With MACE-MPA-0 (machine-learned potential), we obtain for monoclinic As3PbZn2 [Cm] a V/N of 26 Å³ per atom.
Calculations on trigonal As2HfSn2Zr3 [P3m1] with r²SCAN+SOC yield a density of states within about 0.2 eV of the Fermi energy of 0.679 states/eV per atom.
Calculations on monoclinic AlLu2NbO7 [Cm] (+1.6% biaxial strain in the (001) plane) with vdW-DF-cx yield a V/N of 14 Å³ per atom.
With GGA-PBEsol, we obtain for tetragonal As3Ga4Sb [P-4m2] (remark: doubtful: the gap is so narrow that the bands may be crossed or inverted) a calculated E_gap of 0.1 eV. In the lab, GaAs0.75Sb0.25 (alloy, F-43m) shows a band gap of 1.08 eV (film, 300 K, photoemission).
With r²SCAN, we obtain for tetragonal Se4V5 [I4/m] (at 4 GPa) a V/N of 15 Å³ per atom.
Calculations on trigonal BrH3Yb2 [P-3m1] with revPBE0 (remark: 4f levels left out) yield a calculated E_gap of 3.2 eV.
Calculations on CsCl-type BaSe with LDA+SOC yield a calculated E_gap of 1.1 eV. Experiment gives BaSe (NaCl structure, Fm-3m) a band gap of 3.42 eV (2 K, indirect, X-Gamma).
Calculations on tetragonal NiPd4Pt5 [P4/mmm] with PET-OMat-S (machine-learned potential) (remark: without LO-TO splitting) yield a maximum zone-center phonon frequency (no LO-TO splitting) of 234 cm⁻¹.
Calculations on tetragonal CaCrRh2 [P4/mmm] (at 3 GPa) with SevenNet-l3i5 (machine-learned potential) yield a V/N of 16 Å³ per atom.
Calculations on hexagonal CIn2N2O2 [P6_3/mmc] with BEEF-vdW yield a ΔEf of -0.7 eV per atom.
With r²SCAN+D3(BJ), we obtain for orthorhombic BaBi4Cu2 [Cmmm] (on the lattice of BaAu2Bi4) a ⟨dNN⟩ of 2.887 Å and an average of the 5 shortest interatomic distances from the Cu site of 2.811 Å.
With MS1, we obtain for BaSrHf2O6 [Fm-3m] a calculated minimum vertical band gap of 4.070 eV.
With PET-OMAD-S (machine-learned potential), we obtain for CuCdHgGaSe4 [I-4] a V/N of 25 Å³ per atom.
With HSE06+D3(BJ), we obtain for C16H10HgN4O2 [P-1] (at 4.5 GPa) a calculated minimum vertical band gap of 2.189 eV.
Calculations on monoclinic As2B5P3 [C2] with GGA-PBEsol (remark: doubtful) yield an average electron effective mass of 0.30 m₀.
Calculations on tetragonal SZr [P4/nmm] (-3% biaxial strain in the (110) plane) with GGA-PBEsol yield a density of states within about 0.2 eV of the Fermi energy of 0.606 states/eV per atom, an average Fermi velocity of 5.431 10⁵ m/s, a strain energy Es of 38.11 meV per atom and an average in-plane stress (tensile positive) of -12.74 GPa.
With PET-MAD-S 1.6 (machine-learned potential), we obtain for hexagonal TeZn [P6_422] a V/N of 26 Å³ per atom. In experiments on TeZn (F-43m), the volume is 28.08 Å³/atom (diffraction).
Calculations on triclinic C7H5Br2NO2 [P-1] (-3% uniaxial strain along [001]) with r²SCAN+rVV10 yield a calculated E_gap of 2.9 eV.
With HSE, we obtain for alpha-Fe2O3 (+1.12% shear strain between [11-20] and [0001]) a magnetic moment of 2.0 μ_B/atom. In the lab, unstrained Fe2O3 (α (hematite), R-3c) shows a saturation moment per atom of 0.002 μB (in a saturating field, along perpendicular to [111], weak ferromagnetic moment of canted antiferromagnet).
With r²SCAN, we obtain for monoclinic Hf3N6Sc2Y [C2/m] (+2% biaxial strain in the (010) plane) a V/N of 12 Å³ per atom.
Calculations on tetragonal CdPbSe2 [P4/mmm] with HSE (remark: doubtful: it includes the strain energy of another functional's geometry) yield a ΔEf of -0.5 eV per atom.
Calculations on tetragonal O3SrTi (at 3 GPa) with HSE (remark: doubtful) yield a harmonic average of the effective mass of holes over crystal directions of 1.147 m₀.
With SevenNet-l3i5 (machine-learned potential), we obtain for cubic CoNi4Sc [F-43m] a V/N of 12 Å³ per atom.
Calculations on tetragonal Al3CoRu2 [P4/mmm] with OFR2 (remark: doubtful: it includes the strain energy of another functional's geometry) yield a ΔEf of -0.6 eV per atom.
With r²SCAN, we obtain for a sheet of Ti2MoS6 a ⟨dNN⟩ of 2.409 Å, a vertical distance between the top and bottom atoms of 3.014 Å, an a of 5.721 Å and an average of the 6 shortest interatomic distances from the Ti site of 2.447 Å.
Calculations on KAlHfTiO6 [F-43m] with HSE yield a calculated E_gap of 0.0 eV.
Calculations on hexagonal CoGaS7Y3 [P6_3] (spins alternating (0001) planes) with HSE yield a magnetic moment of 0.1 μ_B/atom.
Calculations on rhombohedral Mo6Nb [R-3m] (-1.2% biaxial strain in the (0001) plane) with r²SCAN yield a density of states within about 0.2 eV of the Fermi energy of 0.478 states/eV per atom, a strain energy Es of 5.847 meV per atom and an average in-plane stress (tensile positive) of -4.709 GPa.
Calculations on monoclinic S2Se2SnTi [Cm] with r²SCAN+D3(BJ) yield an a of 13.57 Å, a lattice parameter b of 3.586 Å, a lattice parameter c of 6.413 Å, a mass density of 4.676 g/cc, a ⟨dNN⟩ of 2.512 Å and a cell angle beta (conventional cell) of 117.8 deg.
With optB86b-vdW, we obtain for orthorhombic PRhZr [Pnma] (remark: doubtful: it includes the strain energy of another functional's geometry) a ΔEf of -1.3 eV per atom.
Calculations on Pb4Bi4Se5Te5 [Pm] with LDA yield a harmonic average of the effective mass of holes over crystal directions of 0.223 m₀.
Calculations on orthorhombic CuRhSe4Sn [Imma] with MACE-MPA-0 (machine-learned potential) yield a ΔEf of -0.4 eV per atom.